Calculated properties

| formula | space group | case | measured | method | remark | result |
|---|---|---|---|---|---|---|
| double perovskite Cs2NaFeCl6 | Fm-3m | neutral Cs interstitial, 30-atom cell | - | HSE06 | - | net spin moment of the cell 14 μB; largest spin moment on one atom 4.179 μB |
| VLiRb2F6 | Fm-3m | substitutional Ti impurity at the vanadium site, sublattice concentration 1/4 | - | MS-PBEl | - | spin polarisation near the Fermi level 91.36 %; net spin moment of the cell 7 μB; largest spin moment on one atom 2.078 μB |
| CdBa2P2 | Cmc2_1 | - | a = 4.473 Å (single crystal, 200 K, single-crystal X-ray diffraction, on the paper's own axes) | r2SCAN | - | lattice constant a 4.497 Å; lattice constant b 17.09 Å; lattice constant c 8.010 Å; density 4.845 g/cm³; mean distance to the nearest neighbour 2.886 Å; shortest distance between two atoms 2.671 Å |
| Al4AuPdY2 | Amm2 | (0 1 0) surface plane, 6.5 Å thick film | - | r2SCAN | - | density of states within about 0.2 eV of the Fermi level 0.655 states/eV per atom |
| IrYb | - | (110)-oriented film, t ≈ 12 Å, outermost Ir atoms replaced with Pd | - | HSE12 | - | density of states within about 0.2 eV of the Fermi level 0.305 states/eV per atom |
| AuScCaTe3 | P2_1/m | (1 0 0) surface plane, 7.8 Å thick film | - | HSE06 | - | work function 4.42 eV |
| GaAlZnSe2S2 | P222 | - | - | SevenNet-l3i5 (machine-learned potential) | - | bulk modulus 46 GPa |
| Ru3RhAl4 | Fmmm | - | - | BEEF-vdW | doubtful | density of states within about 0.4 eV of the Fermi level 0.612 states/eV per atom |
| Sc8C4N | R-3m | Si substituting for C (site 2 of 2), 25% Si | - | r2SCAN+rVV10 | doubtful: the average over energy may be far from the value at the Fermi level itself, and can even change the other way | density of states within about 0.4 eV of the Fermi level 0.564 states/eV per atom |
| Al3Sc5N8 | P4mm | neutral Al-on-Sc antisite defect (site 1 of 4), 32-atom supercell, elemental reference states | - | LDA | doubtful: it includes the strain energy of another functional's geometry | defect formation energy 2.29 eV |
| AuCaSrN | Cmcm | (1 1 0) surface plane, 10.8 Å thick film | - | SCAN | - | ionization potential 2.56 eV |
| Cu7Pt5 | C2/m | neutral interstitial O atom, Pt-rich environment, 36 atoms per supercell | - | MACE-MPA-0 (machine-learned potential) | - | defect formation energy 0.56 eV |
| InPd2Ce | P6_3/mmc | substitutional Ag impurity at the In site, sublattice concentration 1/8 | - | PBEsol | - | lattice constant a 4.591 Å; lattice constant c 8.866 Å; mean distance from the doped site to its 6 nearest neighbours 2.766 Å; change in volume per atom -0.502 % |
| Sn2RhCa | - | (001)-oriented film, t ≈ 15 Å, outermost Sn atoms replaced with Pb | - | HSE06 | - | work function 3.81 eV |
| Ir2HgO6 | P-31m | neutral O interstitial, 27-atom cell | - | LDA | - | density of states within about 0.4 eV of the Fermi level 0.739 states/eV per atom; net spin moment of the cell 0.001 μB; largest spin moment on one atom 0.001 μB |
| TiV5Sn2 | P-4m2 | Hf substituting for Ti, 1 in 4 | - | PBEsol | - | substitution energy 0.53 eV |
| SnCSi6 | I212121 | - | - | PET-MAD-S 1.6 (machine-learned potential) | - | bulk modulus 93 GPa |
| AuScBa | P4/nmm | (1 0 0) surface plane, 12.0 Å thick film | - | HSE12s+SOC | - | density of states within about 0.2 eV of the Fermi level 0.922 states/eV per atom |
| Sn2AuLa5 | Pbam | - | - | PBEsol | - | density of states within about 0.4 eV of the Fermi level 1.035 states/eV per atom; shear modulus (Hill average) 22.68 GPa; Young's modulus (Hill average) 59.26 GPa; Poisson's ratio (Hill average) 0.306 |
| Na3Ba3AsSb2 | P-62m | neutral Sb vacancy, 27-atom cell, from the pure elements | - | r2SCAN | - | defect formation energy 4.24 eV |
| SnPd5 | C2/m | (1 1 0) surface plane, 10.8 Å thick film | - | HSE12 | doubtful: it includes the strain energy of another functional's geometry | surface energy 1.44 J/m² |
| Ge7Si3 | I-4m2 | substitutional Sb impurity at the Ge site (site 3 of 4), sublattice concentration 1/21 | - | HSE06 | - | substitution energy 1.20 eV |
| ZrHfSSe3 | Cm | nanosheet, 1 layer thick | - | r2SCAN+D3(BJ) | - | energy of formation -1.56 eV per atom |
| AgAuPd | - | (100)-oriented film, approximately 9 Å thick, indexed in the ordered unit cell, with Mg on the outermost Ag sites | - | PBEsol | - | mean distance to the nearest neighbour 2.753 Å; height between the outermost atoms 7.171 Å; distance from a replaced site to the nearest atom of the rest of the film 2.716 Å |
| Al3CuNi2Y3 | P-62m | (10-10) surface plane, 6.0 Å thick film | - | PBEsol | - | surface energy 1.63 J/m² |
| Pt3SeS5 | Cm | sheet, 1 layer | - | HSE06+D3 | doubtful | mean electron mass 0.37 electron masses |
| Rb4KI5 | Immm | neutral H interstitial, 30-atom cell | - | PBEsol | doubtful: two programs disagree under PBEsol | largest spin moment on one atom 0.538 μB |
| Co7IrSi8 | R3 | - | - | BEEF-vdW | - | density of states within about 0.4 eV of the Fermi level 0.441 states/eV per atom |
| In4Rh3 | R-3m | (0001) surface plane, 14.5 Å thick film | - | HSE06 | - | density of states within about 0.2 eV of the Fermi level 0.396 states/eV per atom |
| Sn2CuPd9 | P4/mmm | substitutional In impurity at the Pd site (site 1 of 4), sublattice concentration 1/18 | - | HSE06 | - | density of states within about 0.4 eV of the Fermi level 0.349 states/eV per atom |
| PtRh2Nb | P4/mmm | substitutional Ti impurity at the Nb site, sublattice concentration 1/8 | - | r2SCAN | - | substitution energy -0.81 eV |
| AlAg7Au3 | P3 | neutral Au-site vacancy, 33-atom supercell, elemental reference states | - | SevenNet-0 (machine-learned potential) | - | defect formation energy 0.82 eV |